BiEuO6Sr2 in R-3, No. 148; the Hubbard-I limit (on PBEsol, with multiplets scaled to measurement); charge transfer energy Δ_CT from the occupied bands to the 4f shell: 3.4 eV; mean lanthanide oxidation state in the Hubbard-I limit: 3
EuAsO4 in Cmcm; the Hubbard-I limit (on PBEsol, with multiplets scaled to measurement); charge transfer energy Δ_CT from the occupied bands to the 4f shell: 3.2 eV; mean lanthanide oxidation state in the Hubbard-I limit: 3
EuNaO2 in R-3m, No. 166; the Hubbard-I limit (on PBEsol, with multiplets scaled to measurement); charge transfer energy Δ_CT from the occupied bands to the 4f shell: 3.3 eV; mean lanthanide oxidation state in the Hubbard-I limit: 3
Ba2EuO6Ta in I4/m, No. 87; the Hubbard-I limit (on PBEsol, with multiplets scaled to measurement); charge transfer energy Δ_CT from the occupied bands to the 4f shell: 3.32 eV; mean lanthanide oxidation state in the Hubbard-I limit: 3